rhombohedral Cd5S4Se (R3m, rhombohedral) by Stillinger-Weber (force field) => volume 25.4 Å³ per atom
tetragonal Ca2NbWO6 (calcium niobium tungsten oxide) (P4/m, tetragonal), at 8 GPa by DFT-PBE => volume 11.9 Å³ per atom
rocksalt SnTe (Fm-3m, cubic) by DFT-r2SCAN => volume 32.2 Å³ per atom [measured: volume 31.45 Å³/atom (diffraction)]
TaNb2Ru9 (P-3m1), -2.4% biaxial strain in the (10-10) plane by DFT-PBEsol => volume 13.9 Å³ per atom
Au2In6Sn (P-3m1), -2.4% biaxial strain in the (0001) plane by DFT-r2SCAN => volume 25.1 Å³ per atom
monoclinic GeN4Si2 (Pm, monoclinic) by PET-OMat-S+D3(BJ) (machine-learned potential) => volume 11.1 Å³ per atom
ReO3-type O3W, +2% uniaxial strain along [001] by DFT-PBE => volume 14.3 Å³ per atom [measured: unstrained O3W (P21/c): volume 13.24 Å³/atom (diffraction)]
rhombohedral Na2O3S3Ta2 (R3, rhombohedral) by DFT-r2SCAN => volume 16.3 Å³ per atom